Simulation summary

DFT (r2SCAN) gives Mn₃Ni₅ (Cmmm) a V/N of 11.5 Å3/atom.
DFT (r2SCAN) gives Sr2Al2O5 (Ima2) a V/N of 12.4 Å3/atom.
DFT (r2SCAN) gives Mn₆Rh₅Al (Cmmm) a V/N of 13.8 Å3/atom.
r²SCAN+rVV10 gives Ag₂ZnSiTeSe₃ (Cm) a V/N of 25.0 Å3/atom.
hybrid DFT (HSE06) predicts that ordered Mg₀.₁₂₅Zn₀.₈₇₅Se (F4̄3m) has a V/N of 23.6 Å3/atom.
DFT (r2SCAN) gives Ca8Nb7O19(AsO7)(O2)3 (P1) a V/N of 13.9 Å3/atom.
DFT (r2SCAN) gives PaSc3Ru3 (R3m) a V/N of 19.1 Å3/atom.
In the lab, Bi (R-3m) shows a volume of 35.07 Å³/atom (78 K, diffraction). r²SCAN+D4 gives rhombohedral elemental bismuth (R3̄m) a V/N of 35.9 Å3/atom.
DFT (r2SCAN) predicts that SrNd2O4 (Pnma) has a V/N of 15.9 Å3/atom.
r²SCAN+rVV10 predicts that BiSb2Te3 (P-3m1) has a V/N of 33.3 Å3/atom.
DFT (r2SCAN) predicts that AgHg₂AlSe₄ (I4̄2m) has a V/N of 27.0 Å3/atom.
r²SCAN+U gives CaTi₃O₇ (Pnma) a V/N of 13.3 Å3/atom.
DFT (r2SCAN) gives ordered Zr₀.₅Ti₀.₅Co₂ (F4̄3m) a V/N of 13.2 Å3/atom.
r²SCAN+U+rVV10 predicts that ScMo₂O₆ (P1̄) has a V/N of 11.6 Å3/atom.
r²SCANh predicts that Ca16Sn15PO48 (P-1) has a V/N of 12.2 Å3/atom.
Experimentally, Ni3(AsO4)2 (Cmce) has a volume of 10.51 Å³/atom (diffraction). DFT (r2SCAN) predicts that orthorhombic nickel orthoarsenate has a V/N of 10.4 Å3/atom.
Measurements on YAlO3 (P63/mmc) find a volume of 12.34 Å³/atom (diffraction). r²SCAN+rVV10 gives yttrium monoaluminate (P6₃cm) (NM calculation) a V/N of 11.6 Å3/atom.
HSEsol predicts that MgCd7O8 (Cm) has a V/N of 15.2 Å3/atom.
r²SCAN+rVV10 predicts that NaScTiO₄ (Pnma) has a V/N of 11.0 Å3/atom.
DFT (r2SCAN) predicts that In11Sb3O24 (P1) has a V/N of 12.3 Å3/atom.
DFT (r2SCAN) gives Cd15RhO8Te8 (C2) a V/N of 23.5 Å3/atom.
Experimentally, Li2CdGeS4 (Pmn21) has a volume of 21.10 Å³/atom (296 K, diffraction). DFT (r2SCAN) predicts that wurtzite-stannite Li₂CdGeS₄ has a V/N of 21.3 Å3/atom.
DFT (r2SCAN) gives Eu₃GeO (Imma) a V/N of 23.7 Å3/atom.
DFT (r2SCAN) gives LaMgAl4 (F-43m) a V/N of 20.9 Å3/atom.
r²SCAN+rVV10 gives Zn4Te3Se (I-42m) a V/N of 26.7 Å3/atom.
Experimentally, Ca3Nb4O12F2 (P4332) has a volume of 13.59 Å³/atom (diffraction). DFT (r2SCAN) predicts that Ca₃Nb₄O₁₂F₂ (R3̄m) has a V/N of 13.5 Å3/atom.
DFT (r2SCAN) gives SrB2 (P6/mmm) a V/N of 14.0 Å3/atom.
In experiments on WIr3 (P63/mmc), the volume is 14.35 Å³/atom (diffraction). r²SCAN+rVV10 gives D019 WIr3 (P63/mmc) a V/N of 14.3 Å3/atom.
Experimentally, TaVO5 (Pnma) has a volume of 16.19 Å³/atom (diffraction). r²SCAN+U predicts that TaVO5 (Pnma) has a V/N of 16.4 Å3/atom.
DFT (r2SCAN) gives HfIrGa (Pnma) a V/N of 16.9 Å3/atom.
In the lab, Mn3Si (Fm-3m) shows a volume of 11.71 Å³/atom (diffraction). DFT (r2SCAN) gives trimanganese silicide (P6₃/mmc) a V/N of 12.6 Å3/atom.
Measurements on NbSe2 (P-6m2) find a volume of 21.56 Å³/atom (diffraction). r²SCAN+rVV10 gives niobium(IV) selenide (C2/m) a V/N of 22.0 Å3/atom.